Compound; Symmetry; Method; Result; experiment
Cu4O3; I41/amd; r2SCAN; "largest spin moment within a sphere 0.57 μB; best other order less best altermagnet -8.7 meV per magnetic atom"; ordered moment = 0.46 μB (single crystal, for Cu, single-crystal neutron diffraction)
cobalt aluminum germanide (Co₄Al₃Ge); Pmmm; r2SCAN; largest spin moment within a sphere 0.78 μB; -
niobium molybdenum sulfide (NbMoS₄); P6̄m2; r2SCAN+rVV10; largest spin moment within a sphere 0.38 μB; -
ScMn4Si2; P42/mnm; r2SCAN; "largest spin moment within a sphere 3.02 μB; mean spin splitting in the top 1 eV of filled states 0.056 eV; mean spin splitting in the bottom 1 eV of empty states 0.077 eV; largest spin polarisation of a current 38 %; best other order less best altermagnet 6.7 meV per magnetic atom"; -